DFT results

Calculations on tetragonal HgNa2SI in P4/mmm with r2SCAN (remark: doubtful) yield a DOS within ~0.4 eV of EF of 0.062 states/eV per atom.
With PBEsol, we obtain for rhombohedral ordered In0.4Ga0.2Al0.4As in R3m a K0 of 64 GPa.
Calculations on the (110) surface of rutile TiO2 in P42/mnm (9.6 Å film) with PW91 (remark: doubtful: it includes the strain energy of another functional's geometry) yield a surface energy γ of 0.8 J/m^2. Experimentally, TiO2 (rutile, P42/mnm) has a mean surface energy of 2.2 J/m² (calorimetry).
Calculations on MoGeSi in Fdd2 with PBEsol yield a formation energy per atom of -0.3 eV atom⁻¹.
Calculations on wurtzite ZnO with PBE yield a mean atomic volume of 12 A^3/atom. Experiment gives it a volume of 11.90 Å³/atom (298 K, diffraction).
Calculations on the (110) facet of orthorhombic ordered Hf0.5Ti0.5O2 in Pmc2_1 (10.7 Å thick film) with LDA+U yield an E_vac − E_CBM of 4.1 eV.
With PBE, we obtain for the (010) facet of monoclinic NiPtGe2 in P2_1/m (7.3 Å thick film) a surface energy γ of 1.2 J/m^2.
Calculations on a neutral Ti vacancy in Hf2TiC3 in P-3m1 (24-atom cell, from the pure elements) with SevenNet-0 (machine-learned potential) yield an E_f of 7.8 eV.
With PET-OMat-S (machine-learned potential), we obtain for a neutral Si vacancy (site 1 of 2) in Cs3La3Si2I4 in Cc (24-atom cell, from the pure elements) an E_f of 2.0 eV.
With PBE+D3(BJ), we obtain for a sheet of W2S3Se in Pmn21 (2 layers) a cleaving energy of 0.6 J/m^2.
With vdW-DF2, we obtain for substitutional Sn on the Al site (site 2 of 3) in monoclinic ordered Ga0.5Al0.5N in Cm (doped with 11.1% tin) a calculated widest DOS gap near the Fermi level EF of 2.596 eV and a calculated E_LUMO − E_HOMO of 0.000 eV.
Calculations on substitutional Be on the Ga site (next to 3 As and 1 P) in trigonal Ga3PAs2 in P3m1 (substitution level 1/12) with PBE yield a unit-cell parameter a of 3.963 Å, a lattice parameter c of 9.759 Å, a mean dopant-site bond length (CN = 4) of 2.263 Å and a lattice volume change on a per-atom basis of -2.683 %.
With PBE, we obtain for the (100) facet of tetragonal BeLiAs in P4/nmm (14.9 Å thick film) a VBM depth below vacuum of 4.1 eV.
Calculations on monoclinic MoW2Si6 in C2/m with SevenNet-0 (machine-learned potential) yield a formation energy per atom of -0.5 eV atom⁻¹.
With LDA, we obtain for the (11-20) facet of trigonal CSi3 in P3m1 (3.4 Å thick film) an E_vac − E_CBM of 4.6 eV.
With MACE-MPA-0 (machine-learned potential), we obtain for monoclinic ordered Ga0.8Al0.2As in Cm a mean atomic volume of 24 A^3/atom.
With PBEsol, we obtain for the (101) facet of tetragonal GaHf2 in I4/mcm (10.4 Å thick film) (remark: doubtful: it includes the strain energy of another functional's geometry) a surface energy γ of 2.0 J/m^2.
Calculations on the (110) facet of fluorite-type CuAl2 (10.1 Å thick film) with PBEsol yield a surface energy γ of 1.4 J/m^2.
With PBE, we obtain for Pb substituting for As (site 2 of 2) in TiAs in P63/mmc (1 in 16) a unit-cell parameter a of 3.675 Å, a lattice parameter c of 12.15 Å, a mean dopant-site bond length (CN = 6) of 2.828 Å and a lattice volume change on a per-atom basis of 1.772 %.
Calculations on the (111) facet of damiaoite (In2Pt) (14.9 Å thick film) with PBE yield a mean distance to the closest neighbouring atom of 2.792 Å, a separation of the film's two opposite outermost atomic planes of 13.03 Å and a smallest interatomic separation of 2.782 Å.
With PBEsol, we obtain for rhombohedral ordered AlP0.25As0.5Sb0.25 in R3m a lowest Γ-point phonon frequency excluding acoustic modes (imaginary reported as negative) of 47.04 cm^-1.
With HSE06@PBE, we obtain for the (100) facet of orthorhombic AuCsO in Cmcm (5.8 Å thick film) a calculated Eg of 2.3 eV.
Calculations on a neutral Ta vacancy defect in cubic Ta3HfC4 in Pm-3m (32 atoms per supercell, pure elements as reference) with MACE-MPA-0 (machine-learned potential) yield an E_f of 4.7 eV.
Calculations on hexagonal Hf3P2S3 in P-62m with PET-OMAD-S (machine-learned potential) yield a mean atomic volume of 19 A^3/atom.
With PBEsol, we obtain for substitutional Sn on the Cr site in cubic Cr2MnO4 in F-43m (substitution level 1/8) (remark: doubtful: the moment doesn't fit the electron count, so bands are partly filled on this k-mesh) a total magnetic moment per cell of 20.21 μ_B and a largest local spin magnetic moment μ_spin of 3.764 μ_B.
With PW91, we obtain for the (001) surface of IrPt4 in I4/m (3.9 Å film) a DOS within ~0.2 eV of EF of 1.563 states/eV per atom.
Calculations on tetragonal ordered Hf0.75Zr0.25SiS in I4mm with PBE yield a calculated Eg of 0.0 eV.
With r2SCAN, we obtain for the (10-10) facet of hexagonal AgScGe in P-62m (15.7 Å thick film) (remark: doubtful: it includes the strain energy of another functional's geometry) a surface energy γ of 1.5 J/m^2.
Calculations on the (110) facet of orthorhombic TaTiSi4 in F222 (8.2 Å thick film) with PBE yield a DOS within ~0.2 eV of EF of 0.512 states/eV per atom.
With PBE0@PBE, we obtain for the (11-20) facet of 2H-AlP (3.9 Å thick film) an E_vac − E_CBM of 3.1 eV.
With PBEsol, we obtain for orthorhombic ordered In0.8Ga0.2P in Imm2 an average electron effective mass of 0.06 m₀.
With LDA, we obtain for an isolated sheet of ordered GaTe0.5Se0.5 (remark: doubtful) a VBM depth below vacuum of 5.5 eV.